Calculated properties

BaSrHfSnO6 in P42/m / r2SCAN meta-GGA / ΔHf -3.13 eV/atom
monoclinic ordered Sn0.375Si0.625 in #8 / GFN1-xTB (tight binding) / atomic volume 25.5 Å³ per atom
tetragonal tin zinc sulfide Sn6ZnS7 in #119 / DFT-LDA / atomic volume 26.0 Å³ per atom
zinc-blende GaN in F-43m / rev-vdW-DF2 / volumetric mass density 6.002 g/cm^3 / average nearest-neighbor distance 1.959 Å / length of lattice vector a 4.525 Å / ⟨d⟩ from the Ga site to its 3 NNs 1.959 Å; vs observed: density 6.095 g/cm³ (zincblende), a = 4.52 Å (3C, 298 K)
trigonal Ge2Y2Te5 in #164, (0001) plane strained biaxially by -3% / GLLB-SC / calculated minimum direct band gap 1.511 eV
trigonal SnPt2S3Se3 in #156, +1.5% uniaxial deformation along [11-20], cell otherwise fixed / PBE0@PBE / calculated bandgap energy 1.48 eV
rock-salt HgTe / PBEsol+SOC / mean density of states in a window of roughly ±0.2 eV centred on EF 0.545 states/eV per atom / Fermi velocity averaged over the Fermi surface 8.260 10⁵ m/s
tetragonal ordered InP0.5As0.5 in #115 / DFT (PBE) / bulk modulus B0 54 GPa
monoclinic Ge2Bi2Te5 in #8, (010) plane strained biaxially by +2% / DFT (PBE) / atomic volume 34.8 Å³ per atom
hexagonal close-packed Al / r2SCAN meta-GGA (remark: doubtful) / Fermi velocity averaged over the Fermi surface 15.36 10⁵ m/s
MgF2 in Imma, started as C2/m / DFT-LDA (remark: doubtful: it includes the strain energy of another functional's geometry) / energy per atom referenced to the Imma structure -0.02 meV per atom
HfW in Cmmm / DFT-LDA (remark: without LO-TO splitting) / highest optical phonon frequency at Γ 160 cm-1
trigonal cobalt boride Co3B in #164 / PET-OMat-S (machine-learned potential) / ΔHf 0.04 eV/atom
tetragonal ordered KBr0.5I0.5 in #123 / BLYP / CBM effective mass 0.37 m_0
hexagonal Sc2MoN2O2 in #187, at 2.5 GPa / DFT (PBE) (remark: doubtful) / spin polarisation in the vicinity of the Fermi level -5.83 %
β′-AgZn / DFT-LDA / mean density of states in a window of roughly ±0.2 eV centred on EF 0.230 states/eV per atom / Fermi velocity averaged over the Fermi surface 14.54 10⁵ m/s / Voigt–Reuss–Hill shear modulus 27.43 GPa / VRH Young's modulus 77.21 GPa / elastic stiffness constant C11 141.8 GPa / elastic stiffness constant C12 137.7 GPa; vs observed: C11 101.9 GPa (ultrasonic pulse-echo data of Matsuo 1980)
TaPbSe2 in P-6m2, at 4 GPa / PET-MAD-S 1.6 (machine-learned potential) / atomic volume 23.3 Å³ per atom; vs observed: TaPbSe2 (P-6m2) at ambient pressure: volume 23.96 Å³/atom (diffraction)
tetragonal SrFBr in #129, constrained to the SrFCl lattice / DFT (PBEsol) / average nearest-neighbor distance 2.664 Å / ⟨d⟩ from the Br site to its 13 NNs 3.261 Å
tetragonal ordered Si0.5Ge0.5O2 in #113 / DFT (PBEsol) / atomic volume 8.7 Å³ per atom
rhombohedral lanthanum scandium oxide LaScO3 in #167, at 2 GPa / DFT-LDA / atomic volume 12.6 Å³ per atom; vs observed: LaScO3 (Pnma) at ambient pressure: volume 13.31 Å³/atom (diffraction)
trigonal Ge3PbC4 in #156 / DFT (PBEsol) / mean density of states in a window of roughly ±0.2 eV centred on EF 0.497 states/eV per atom
monoclinic TaPtSe2Te2 in #10 / PBE+D3(BJ) / mean density of states in a window of roughly ±0.2 eV centred on EF 0.599 states/eV per atom
trigonal ordered Hg0.5Zn0.5S in #156 / HSE06@PBE / calculated bandgap energy 1.46 eV
tetragonal ordered Sc0.5In0.5N in #123, at 4.5 GPa / DFT (PBEsol) / atomic volume 11.6 Å³ per atom
4H-Si / TPSS / atomic volume 20.2 Å³ per atom; vs observed: Si (Fd-3m): volume 20.02 Å³/atom (diffraction)
orthorhombic lanthanum yttrium vanadium oxide LaYV2O6 in #31, +4.5% shear deformation between [001] and [100] / PBE+U / total magnetic moment per atom 0.40 μB/atom
WMoO6 in Pmm2 / DFT (PBE) / ΔHf -2.05 eV/atom
Cs2Mg3N2Se in P6/mmm / DFT (PBE) (remark: doubtful) / unit-cell parameter c 7.024 Å
orthorhombic platinum nickel sulfide PtNiS2 in #47, (001) plane strained biaxially by -3% / SevenNet-l3i5 (machine-learned potential) / energy difference ΔE with respect to the unstrained lattice 11.84 meV per atom / avg. in-plane stress (+ = tension) -3.594 GPa
α-quartz SiO2, (0001) plane strained biaxially by -1% / DFT (PBE) / atomic volume 13.2 Å³ per atom; vs observed: unstrained SiO2 (P3221): volume 12.55 Å³/atom (diffraction)
CuAu-ordered GaAlAs2 in P-4m2, -1.5% biaxial strain in the (001) plane / DFT (PBE) / length of lattice vector a 4.001 Å / unit-cell parameter c 5.809 Å / volumetric mass density 4.402 g/cm^3 / average nearest-neighbor distance 2.470 Å / shortest center-to-vertex distance in the As coordination polyhedron 2.468 Å / distance from arsenic to the furthest atom in its first coordination sphere 2.477 Å
monoclinic lithium copper vanadium oxide LiCuV3O7 in #11 / r2SCAN meta-GGA / largest atomic spin magnetic moment 1.480 μ_B